DFT results

BeSb2 [C2221] by r²SCAN -> calculated bandgap energy 0.80 eV
MgTlPS4 [C2/m] by HSE -> calculated bandgap energy 2.05 eV
MnB2 [Pbam] by r²SCAN -> calculated bandgap energy 0.00 eV; vs expt.: MnB2 (P6/mmm): band gap = 0 eV (a metal, no gap)
BiLaOSe2 [R-3m] by HSE06+D3 -> calculated bandgap energy 1.46 eV
NbCuI6 [Amm2] by r2SCAN+rVV10 -> calculated bandgap energy 0.14 eV
AlAsO4 [C2221] by HSE -> calculated bandgap energy 6.22 eV
LiBa3Rh [P63/mmc] by r2SCAN+rVV10 -> calculated bandgap energy 0.00 eV
BaTa2O6 [P4/mmm] by HSE -> calculated bandgap energy 3.66 eV; vs expt.: BaTa2O6 (orthorhombic): band gap = 4.1 eV
PtPbCl6 [F-43m] by r²SCAN -> calculated bandgap energy 1.84 eV
LaB2N3 [Cm] by r²SCAN -> calculated bandgap energy 2.55 eV
TaIrSn [F-43m] by HSE -> calculated bandgap energy 1.61 eV; vs expt.: optical gap = 2.4 eV (diffuse reflectance)
rutile-type ReO2 by GGA-PBE -> calculated bandgap energy 0.00 eV
TiMnO3 [R3c] by r2SCAN+rVV10 -> calculated bandgap energy 1.60 eV
FeCsF4 [P4/mmm] by r2SCAN+U -> calculated bandgap energy 3.60 eV
Li4NF [I41/a] by DD-RSH-CAM -> calculated bandgap energy 4.84 eV
CaLi2SiO4 [I-42m] by r²SCAN -> calculated bandgap energy 6.21 eV
half-Heusler TiPtGe [F-43m] by PBE0 -> calculated bandgap energy 2.35 eV
Cu3Be2I7 [C2], no spin by HSE06+D3 -> calculated bandgap energy 3.67 eV
V2Re3Ru2Al3 [R-3m], no spin by r²SCAN -> calculated bandgap energy 0.00 eV
FeMg2H6 [P-3m1] by HSE -> calculated bandgap energy 3.56 eV
NbTiTe2Se2 [P2/m] by r2SCAN+rVV10 -> calculated bandgap energy 0.00 eV
BiAs3Te6 [R-3m] by HSE -> calculated bandgap energy 0.40 eV
Li2SiAs2 [Fdd2] by r²SCAN -> calculated bandgap energy 1.46 eV
AlNaS2 [R-3m] by HSE -> calculated bandgap energy 3.55 eV